Crystal; Space group; Case; Functional; Remark; Result; expt.
Zr3AlC2; P63/mmc; on the lattice of Ti3AlC2; PBEsol; -; N(E) within ~0.4 eV of EF 0.432 states/eV per atom; -
Se; P3121; -0.8% biaxial strain in the (0001) plane; PBE+D3(BJ); -; strain along the (0001) plane normal 0.444 %; -
CdZn4S5; R3m; +2.4% biaxial strain in the (10-10) plane, other dimensions held; PBEsol; -; "hole eff. mass (directional harmonic avg.) 0.493 m₀; strain energy 11.11 meV per atom; average in-plane normal stress (+ tensile, − compressive) 3.753 GPa"; -
tetragonal GeOSe; P4/nmm, tetragonal; on the lattice of ZrOSe; PBEsol; -; "N(E) within ~0.2 eV of EF 0.455 states/eV per atom; stiffness matrix element C11 72.04 GPa; stiffness matrix element C12 80.59 GPa; stiffness matrix element C13 120.0 GPa; stiffness matrix element C33 79.83 GPa; stiffness matrix element C44 -53.84 GPa"; -
B27 titanium monosilicide; -; -3.6% uniaxial strain along [010]; LDA; -; N(E) within ~0.2 eV of EF 0.361 states/eV per atom; -
ZrGeO4; I-4m2; -; revTPSS; doubtful; hole eff. mass (directional harmonic avg.) 5.186 m₀; -
monoclinic VSnSe4 (vanadium tin selenide); P2/m, monoclinic; -1.5% uniaxial strain along [010]; LDA; -; "N(E) within ~0.4 eV of EF 0.598 states/eV per atom; maximum local spin moment 0.832 Bohr magnetons"; -
tetragonal CaIn2Se4 (calcium indium selenide); I-42m, tetragonal; -; PBE; -; electron effective mass 0.19 m₀; -
gallium selenide; -; nanosheet, +2.25% biaxial strain in its plane; PBEsol; without LO-TO splitting; ω_max(Γ) 297 1/cm; -
monoclinic WTeMo2O12; Cm, monoclinic; -; HSE06@PBE; -; calculated electronic band gap 2.35 eV; -
TiWO5; Pmn21; -; r²SCAN; -; largest W–ligand distance in the first coordination shell 2.109 Å; -
cubic Cu-Au-Sn compound Cu2AuSn; Fm-3m, cubic; -; r²SCAN; -; "mass density 11.69 g cm⁻³; mean nearest-neighbour (NN) spacing 2.734 Å; lattice parameter a 6.313 Å; ⟨dNN⟩ (Au site, 8-fold coordination) 2.734 Å"; -
trigonal Ga2AlAs3 (gallium aluminum arsenide); P3m1, trigonal; -2.4% biaxial strain in the (10-10) plane, other dimensions held; PET-OMAD-S (machine-learned potential); -; lowest ω_opt(Γ) (< 0 if imaginary) 47.60 1/cm; -
orthorhombic Mn-Fe-Co compound Mn2FeCo; Pmm2, orthorhombic; -; PET-OMat-S (machine-learned potential); -; mean atomic volume 10.4 Å³ per atom; -
rhombohedral Zn3Sc2O6 (zinc scandium oxide); R3m, rhombohedral; -; PBEsol; -; electron effective mass 0.32 m₀; -
monoclinic In5GaN3As3; Cm, monoclinic; -; PBEsol; -; mean atomic volume 20.2 Å³ per atom; -
RhCd2; P4/mmm; -; WC; -; incompressibility 107 GPa; -
trigonal HfSnS2Se2; P3m1, trigonal; at 2 GPa; PBE0@PBE; -; calculated minimum direct energy gap 2.792 eV; -
trigonal In8Te2Se3S3; P3m1, trigonal; -; optB88-vdW; doubtful: it includes the strain energy of another functional's geometry; ΔHf -0.50 eV/atom; -
rhombohedral Sn3Ge7 (tin germanide); R3m, rhombohedral; +1.5% biaxial strain in the (0001) plane; GFN1-xTB (tight binding); -; mean atomic volume 27.2 Å³ per atom; -
NbSSe; -; nanosheet; PBE; -; "mean nearest-neighbour (NN) spacing 2.526 Å; geometric thickness (center to center of the outermost atoms) 3.200 Å; lattice parameter a 3.435 Å; ⟨dNN⟩ (Nb site, 6-fold coordination) 2.549 Å"; -
wurtzite GaP; P63mc; -; WC; -; calculated electronic band gap 1.25 eV; GaP (P63mc): band gap = 2.19 eV (nanostructure, film, 10 K, photoluminescence excitation)
monoclinic sodium chromite; C2/m, monoclinic; -; r²SCAN; -; electron effective mass 1.13 m₀; -
tetragonal PZT 50/50; I4mm, tetragonal; -0.8% biaxial strain in the (001) plane; r²SCAN; -; mean atomic volume 13.5 Å³ per atom; -
trigonal PbNbCSn; P3m1, trigonal; -; PBE; doubtful: it includes the strain energy of another functional's geometry; ΔHf 0.32 eV/atom; -
tetragonal Li2PdI6 (lithium palladium iodide); I4/mmm, tetragonal; -; PBE; -; mean atomic volume 36.5 Å³ per atom; -
cubic barium stannate; -; +2.4% biaxial strain in the (110) plane, other dimensions held; PBEsol; -; "strain energy 16.43 meV per atom; average in-plane normal stress (+ tensile, − compressive) 7.625 GPa"; -
tetragonal Rb4FeSbCl12; P4/mmm, tetragonal; -; LDA; -; "N(E) within ~0.4 eV of EF 0.274 states/eV per atom; spin polarization around the Fermi energy 16.58 %; maximum local spin moment 3.858 Bohr magnetons"; -
trigonal Ge2Si; P-3m1, trigonal; -; PBE; -; "lattice parameter a 4.001 Å; c 9.814 Å; mass density 4.230 g cm⁻³; mean nearest-neighbour (NN) spacing 2.442 Å"; -
Co3NiSi8; R-3m; -; PBEsol; -; "lattice parameter a 3.762 Å; c 36.93 Å; mass density 5.065 g cm⁻³; mean nearest-neighbour (NN) spacing 2.283 Å; minimum first-shell coordination distance d_min of Si 2.261 Å; largest Si–ligand distance in the first coordination shell 2.671 Å"; -
wurtzite indium nitride; P6_3mc, hexagonal; +3% uniaxial strain along [0001], other dimensions held; HSE06; -; calculated minimum direct energy gap 0.188 eV; unstrained InN (P63mc): band gap = 0.7 eV (300 K, direct)
hexagonal SiGe; P-6m2, hexagonal; -1.5% biaxial strain in the (10-10) plane; MACE-MPA-0 (machine-learned potential); -; lowest ω_opt(Γ) (< 0 if imaginary) 91.41 1/cm; -